Computed values

Crystal & Space group & Case & observed & Theory & Remark & Result \\
\hline
pyrite-type RuTe2 & - & - & - & LDA & - & Poisson's ratio (Hill) 0.252; aggregate compressional wave velocity V_P 5.191 km/s; aggregate shear-wave velocity V_S 2.989 km/s; θ_D from elastic constants 356.3 K \\
Cs2HgPbS4 & #5 & - & - & GGA-PBEsol & - & average volume per atom 32.2 A^3/atom \\
orthorhombic perovskite BaO3Ti & - & +1.12% shear deformation between [100] and [001] & - & r²SCAN & - & strain energy per atom 0.261 meV/atom; tangential stress 0.981 GPa \\
O4ScTa & #14 & - & - & GGA-PBEsol & - & average volume per atom 11.8 A^3/atom \\
Al5As7In2 & #119 & - & - & GGA-PBEsol & - & bulk modulus B 67 GPa \\
S2Sc2Se & #43 & - & - & GGA-PBEsol & doubtful & m_e* 0.39 m_0 \\
WB4 & P63/mmc & - & - & HSE & - & ΔE_f -0.25 eV atom⁻¹ \\
BeZn4SeTe4 & Imm2 & - & - & GGA-PBEsol & - & static k value 11.0 \\
AsBiO4 & #88 & biaxial ε_∥ = -1.5%, (110) plane & - & r²SCAN & - & calculated E_g^dir 3.627 eV \\
CaAuAs & P-6m2 & +3% uniaxial strain along [1-100] & - & GGA-PBEsol & without LO-TO splitting & highest-frequency Γ mode without LO–TO splitting 192 cm⁻¹ \\
As2Ga3N & #156 & biaxial ε_∥ = +1.2%, (10-10) plane & - & MACE-MPA-0 (machine-learned potential) & - & lowest zone-center optical phonon frequency (negative if imaginary) 56.01 cm⁻¹ \\
ordered Ga0.5Al0.5As0.25Sb0.75 & #156 & - & - & WC & - & N(E) within ~0.2 eV of E_F 0.036 states/eV per atom \\
CuPd2Sn & Fm-3m & - & - & HSE & - & lowest zone-center optical phonon frequency (negative if imaginary) 124.4 cm⁻¹ \\
Ca2Pd & #139 & - & - & LDA & - & mean Fermi velocity ⟨v_F⟩ 4.181 10⁵ m/s \\
Al4C2MnV3Y2 & #69 & - & - & MACE-MPA-0 (machine-learned potential) & not the ground state & bulk modulus B 133 GPa \\
Cu3PTe4 & #215 & - & - & r²SCAN & - & lowest zone-center optical phonon frequency (negative if imaginary) 53.69 cm⁻¹ \\
GeMgRb2Te4 & #121 & biaxial ε_∥ = +0.8%, (100) plane & - & HSE & - & calculated E_g^dir 1.747 eV \\
CuNbO3 & #12 & biaxial ε_∥ = +1.5%, (100) plane & unstrained CuNbO3 (C2/m): volume 13.54 Å³/atom (diffraction) & r²SCAN & - & average volume per atom 14.1 A^3/atom \\
Na2PbI4 & Cmmm & +2.4% biaxial strain in the (001) plane, other dimensions held & - & WC & - & calculated band gap E_g 2.86 eV \\
C4SiTiV2 & #156 & uniaxial strain ∥ [0001]: +2.25% & - & GFN1-xTB (tight binding) & without LO-TO splitting & highest-frequency Γ mode without LO–TO splitting 749 cm⁻¹ \\
CGe2Si5 & #156 & - & - & r²SCAN & without LO-TO splitting & highest-frequency Γ mode without LO–TO splitting 636 cm⁻¹ \\
F6IrK & #166 & - & - & WC & - & average volume per atom 15.7 A^3/atom \\
ordered Cs0.2K0.8H & #12 & - & - & GGA-PBEsol & - & θ_D from elastic constants 249.6 K \\
AgLaSi & #109 & biaxial ε_∥ = +1.2%, (001) plane & - & GGA-PBEsol & without LO-TO splitting & highest-frequency Γ mode without LO–TO splitting 298 cm⁻¹ \\
RbReCl6 & R-3 & +1% biaxial strain in the (10-10) plane & - & r²SCAN & - & c-axis length 8.674 Å; density 3.670 g cm⁻³; mean NN distance 2.471 Å; shortest Rb nearest-neighbour distance 3.531 Å; maximum first-shell bond length around rubidium 3.671 Å; lattice strain perpendicular to the (10-10) planes -0.844 % \\
InBSb2 & P-4m2 & - & - & PET-OMat-S (machine-learned potential) & without LO-TO splitting & highest-frequency Γ mode without LO–TO splitting 483 cm⁻¹ \\
BSiPN4 & R3 & +3% biaxial strain in the (10-10) plane & - & HSE06+BSE & - & binding energy E_bind of the lowest momentum-direct exciton 0.791 eV; lowest bright exciton energy 5.017 eV; index of refraction at 589 nm (excitons included) 2.044 \\
Pd3Si & #221 & - & - & GGA-PBEsol & - & average volume per atom 14.0 A^3/atom \\
Br4HgPbTl2 & #12 & biaxial ε_∥ = -0.75%, (010) plane & - & SCAN0 & - & calculated band gap E_g 3.35 eV \\
BrF2K & #12 & - & - & r²SCAN & - & ω_max(Γ) of the simulation cell 459.8 cm⁻¹ \\
HfTiN2 & P-3m1 & - & - & HSE & - & N(E) within ~0.2 eV of E_F 0.268 states/eV per atom \\
ordered HgTeSe1.5S0.5 & #8 & biaxial ε_∥ = -0.75%, (001) plane & - & r2SCAN+D3(BJ) & - & lowest zone-center optical phonon frequency (negative if imaginary) -35.23 cm⁻¹ \\